Calculated properties

HSE06 gives Fe5Ru4Si3 (Imm2) a calculated energy band gap of 0.00 eV.
HSE06+D3 predicts that Sr2TeCl2 (R-3m) (lattice parameters set to Sr2TeBr2 values) has an elastic stiffness coefficient c33 of 1.74 GPa, an elastic stiffness coefficient c44 of 0.61 GPa and a Poisson's ratio νH in the Hill approximation of 0.194.
PBEsol gives Pb4ZnS5 (I4) (remark: without LO-TO splitting) a highest-frequency Γ mode without LO–TO splitting of 240 1/cm.
r²SCAN+D3(BJ) gives MoTe2 (molybdenum(IV) telluride) (P2_1/m) (at p = 1 GPa) a DOS within ~0.4 eV of EF of 0.330 states/eV per atom.
PBEsol predicts that EuCuSF (P4/nmm) has a cell length a of 3.834 Å, a lattice constant c of 8.467 Å, a density of 7.112 g/cm^3 and an average distance from each atom to its closest neighbor of 2.415 Å. Experimentally, it has a = 3.947, c = 8.643 Å.
vdW-DF-cx gives VPd (P4/mmm) (remark: doubtful: it includes the strain energy of another functional's geometry) a formation energy from the elements of -0.20 eV atom⁻¹.
PBEsol+SOC predicts that NdIr2Cd (Pmma) has a DOS within ~0.2 eV of EF of 0.957 states/eV per atom.
PET-OMat-S (machine-learned potential) gives CoNi12Cu3 (P4/mmm) (remark: without LO-TO splitting) a highest-frequency Γ mode without LO–TO splitting of 285 1/cm.
r2SCAN gives HfTi4C5 (R-3m) ([11-20] axis strained by +3%, remaining dimensions unchanged) an average distance from each atom to its closest neighbor of 2.192 Å, a shortest Ti–neighbor distance in the first coordination shell of 2.183 Å and a largest Ti–ligand distance in the first coordination shell of 2.222 Å.
r2SCAN predicts that AgC2N3 (silver(I) dicyanamide) (Pnma) ((100) biaxial strain, ε = +1.2%) has a volume of 14.8 Å3/atom. When unstrained AgC2N3 (Pnma) is measured, the volume is 14.53 Å³/atom (diffraction).
r2SCAN predicts that RbKNaSb (P63mc) has an absorption edge at α = 10 μm⁻¹ of 1.912 eV, a reflectance R at λ = 589 nm of 34.29 %, a refractive index at 589 nm of 3.438, an absorption index k at 589 nm of 1.109, a refractive index at 193 nm of 0.828 and an absorption index k at 193 nm of 0.843.
r2SCAN gives Ir3B2 (Imma) a DOS within ~0.2 eV of EF of 0.329 states/eV per atom.
PBEsol gives MoCu5 (P-62m) a volume of 12.0 Å3/atom.
PBEsol gives GdRhGa (P-62m) a formation energy from the elements of -0.86 eV atom⁻¹.
PBEsol+DMFT predicts that CrCoPt6 (P4mm) ((001) biaxial strain, ε = -1%) has a largest screened d-shell local moment in the paramagnetic phase of 3.316 μB and a largest instantaneous d-electron local moment of 3.615 μB.
EAM (force field) predicts that TaCo2Al (Fm-3m) ((001) biaxial strain, ε = -1%) has an energy difference ΔE with respect to the unstrained lattice of -0.384 meV/atom and an average in-plane stress (tensile positive) of 0.601 GPa.
rev-vdW-DF2 predicts that Mo2S2SeTe (P3m1) ((0001) biaxial strain, ε = -2%) has a conduction-band effective mass of 0.52 m_e.
rev-vdW-DF2 gives ReVS4 (R3m) a formation energy from the elements of -0.75 eV atom⁻¹.
HSE06 gives Pb4MgS2Se3 (R-3m) a calculated energy band gap of 0.81 eV.
r2SCAN gives MgZnPbCrO6 (R3) (remark: doubtful) a conduction-band effective mass of 2.21 m_e.
HSE06 gives CoPd3 (R-3m) (at p = 5 GPa) a net magnetic moment μ of 0.73 μB/atom. When CoPd3 (phase not stated) at ambient pressure is measured, the saturation moment per atom is 0.85 μB (extrapolated to 0 K and infinite field, magnetic induction).
HSE06 predicts that tetragonal dizinc titanate has a volume of 10.9 Å3/atom. Measurements on it find a volume of 10.81 Å³/atom (diffraction).
PBEsol gives RbAlAsH (P6_3mc) (lattice parameters set to RbAlPH values) a hole effective mass mh* harmonically averaged over directions of 0.339 m_e, a GH of 25.47 GPa, an E_VRH of 64.87 GPa, an elastic stiffness coefficient c11 of 93.18 GPa and an elastic stiffness coefficient c12 of 45.06 GPa.
PBEsol+DMFT predicts that Ba3SrRh2O9 (P-3m1) has a largest screened d-shell local moment in the paramagnetic phase of 1.171 μB and a largest instantaneous d-electron local moment of 1.791 μB.
r2SCAN predicts that V4Pd5Pt3 (C2) ((001) biaxial strain, ε = +4.5%) has a largest V–ligand distance in the first coordination shell of 3.017 Å and a strain component in the direction normal to (001) of -4.943 %.
PBEsol predicts that SnHg4S5 (P3m1) has a DOS within ~0.4 eV of EF of 0.129 states/eV per atom.
r2SCAN gives Cu4LiAl (C2/m) (+1% uniaxial deformation along [001]) a cell length a of 8.196 Å, a unit-cell parameter b of 3.529 Å, a lattice constant c of 5.297 Å, a density of 6.601 g/cm^3, an average distance from each atom to its closest neighbor of 2.549 Å and a shortest Li–neighbor distance in the first coordination shell of 2.549 Å.
rMS-RPBEl predicts that Hf4AlC2As (P-6m2) (lattice parameters set to Hf4InC2As values) has a calculated energy band gap of 0.00 eV.
PBEsol gives PbSbNO2 (P4/mmm) (remark: without LO-TO splitting) a highest-frequency Γ mode without LO–TO splitting of 764 1/cm.
MACE-MPA-0 (machine-learned potential) predicts that RuCu3Al8 (C222) (+3.6% biaxial strain in the (010) plane) has an energy difference ΔE with respect to the unstrained lattice of 21.22 meV/atom and an average in-plane stress (tensile positive) of 5.742 GPa.
mBEEF gives AgAlGeSe4 (I-4) a calculated Eg (direct) of 2.028 eV.
r2SCAN predicts that Fe5Co2Ni (R3m) ((0001) biaxial strain, ε = +1.2%) has a DOS within ~0.2 eV of EF of 0.681 states/eV per atom, a spin polarization P close to the Fermi level of -59.09 %, a largest local spin magnetic moment μ_spin of 3.028 μB, an energy difference ΔE with respect to the unstrained lattice of 4.069 meV/atom and an average in-plane stress (tensile positive) of 4.655 GPa.